Calculated properties

Compound, Space group, System, measured, Functional, V/N [A^3/atom]
tetragonal Ga2 Pt1 Si1 Sr1, I4mm, -, -, PBEsol, 19.4
tetragonal Cu2 Hf1 Mg1 Te4, I-42m, -, -, r²SCAN, 29.9
orthorhombic ordered AlAs0.75Sb0.25, Pmm2, +1% biaxial strain in the (001) plane, -, MS1, 25.0
HfZr4, Immm, -, -, PBEsol, 22.0
skippenite (Bi2Se2Te), -, -1.5% biaxial strain in the (0001) plane, unstrained Bi2Se2Te (R-3m): volume 29.43 Å³/atom (diffraction), rVV10, 31.5
chalcopyrite ZnSnP2, -, +1.6% uniaxial strain along [001], -, r²SCAN, 22.7
orthorhombic Ge3 Si1 Sn2, Imm2, -, -, GFN1-xTB (tight binding), 26.5
monoclinic Al1 La1, P2_1/m, -, -, r²SCAN, 30.0
Na2Ga2OSe3, C2, +1% uniaxial strain along [010], -, PBEsol, 22.1
laitakarite (Bi4Se2S), -, at 1.5 GPa, -, LDA, 27.5
orthorhombic Be2 Cd1 S1 Te2, C222, -, -, r²SCAN, 21.4
hexagonal Ir1 La1 Ni1, P-6m2, -, -, r²SCAN, 20.4
CaTaVO6, Cm, -, -, PBEsol, 12.9
tetragonal Au6 Pd1, P4/mmm, -, -, PBEsol, 17.9
rhombohedral C5 N4, R3c, -, -, HSE06+D3, 15.0
trigonal Au3 Rb1 S2, P-3m1, -, -, PBEsol, 26.8
FeRh2In, Fm-3m, -, -, r²SCAN, 14.9
orthorhombic In1 N4 Sc2 Y1, Pmm2, -, -, PBEsol, 12.3
CdI2-type HfSe2, -, -, -, LDA, 23.1
trigonal As1 Cd1 Sb1, P3m1, -, -, PBEsol, 24.0
tetragonal Si2 V1 Zr2, P4/mbm, -, -, r²SCAN, 16.9
CoPdNi4, F-43m, -, -, vdW-DF-cx, 11.5
trigonal S1 Zn1, P3m1, -1.5% biaxial strain in the (10-10) plane, "unstrained S1 Zn1 (8-layer polytype, P63mc): volume 19.71 Å³/atom (diffraction)", r²SCAN, 19.2
tetragonal Ca1 Ge2 Rh2, I4/mmm, -, -, r2SCAN+SOC, 17.9
CaLaPd2As2, P-3m1, -, -, LDA, 20.7
rhombohedral Al1 As2 Ga4 P3, R3m, -, -, MACE-MPA-0+D3(BJ) (machine-learned potential), 21.2
Ce2Ru2Zn, Immm, -, -, r²SCAN, 19.7
InN, F-43m, +1% uniaxial strain along [110], unstrained InN (P63mc): volume 15.39 Å³/atom (diffraction), PBEsol, 15.5
B6P2AsSb3, P3m1, -, -, HSE06, 15.0
tetragonal Al2 Nb3 W1, P4/mmm, -, -, MACE-MPA-0 (machine-learned potential), 16.8
hexagonal Ga1 Y1 Zn1, P6_3mc, at 4 GPa, -, HSE12, 19.3
Al, P-62m, -, Al (Fm-3m): volume 16.41 Å³/atom (diffraction), PET-OMAD-S (machine-learned potential), 16.5